First-principles data

MgZn2O3 (#156), +1% isotropic strain within the (0001) plane by r2SCANh -> calculated Eg 2.63 eV [lab value: MgZn2O3 (alloy, P63mc): band gap = 3.99 eV (film, optical transmission)]